{"compound": "LiICl2", "space_group": "R-3m", "method": "HSE06", "calculated min. direct gap [eV]": 3.468}
{"compound": "In5P3As2", "space_group": "C2", "method": "HSE06", "calculated band gap Eg [eV]": 1.0, "experimental value": "In5P3As2 (alloy, F-43m): band gap = 0.93 eV (film, 4 K, photoluminescence)"}
{"compound": "Ca3Sr3SiS8", "space_group": "R-3m", "method": "HSE06", "calculated min. direct gap [eV]": 2.138}
{"compound": "Ca2SrBaAs2O", "space_group": "I4mm", "method": "GGA-PBEsol", "remark": "doubtful", "static relative permittivity": 23}
{"compound": "Ga2Ti6P", "space_group": "P-62m", "method": "MS-PBEl", "volume per atom [Å^3/atom]": 16}
{"compound": "AlSrF6", "space_group": "Fm-3m", "system": "biaxial ε∥ = +2.4%, (001) plane", "method": "OFR2", "density of states within about 0.2 eV of the Fermi energy [states/eV per atom]": 1.703, "strain energy [meV atom⁻¹]": 8.020, "direction-averaged in-plane stress σip (positive for tension) [GPa]": 2.951}
{"compound": "PtLaAs", "space_group": "P-6m2", "method": "MACE-MPA-0 (machine-learned potential)", "volume per atom [Å^3/atom]": 23}
{"compound": "Ti3Se2", "space_group": "I4/mmm", "system": "lattice parameters set to Hf3Se2 values", "method": "rVV10", "lowest ω_opt(Γ) (< 0 if imaginary) [1/cm]": 63.40}
{"compound": "AlBiPAs", "space_group": "R3m", "method": "r²SCAN", "calculated density [g/cm³]": 5.159, "⟨dNN⟩ [angstrom]": 2.537, "a-axis lattice constant [angstrom]": 4.030, "lattice constant c [angstrom]": 46.94, "avg. NN distance at the Bi site (4 neighbors) [angstrom]": 2.838}
{"compound": "GaSc3O", "space_group": "Pm-3m", "system": "lattice parameters set to Sc3FeO values", "method": "BEEF-vdW", "density of states within about 0.2 eV of the Fermi energy [states/eV per atom]": 0.645}
{"compound": "SnCoMg2", "space_group": "P63/mmc", "method": "PBEsol+DMFT", "largest screened d-shell local moment in the paramagnetic phase [Bohr magnetons]": 0.205, "max. d-shell μ_inst [Bohr magnetons]": 1.319, "effective mass enhancement": 1.371}
{"compound": "L12 Rh3Ta", "space_group": "Pm-3m", "method": "rSCAN", "calculated band gap Eg [eV]": 0.0}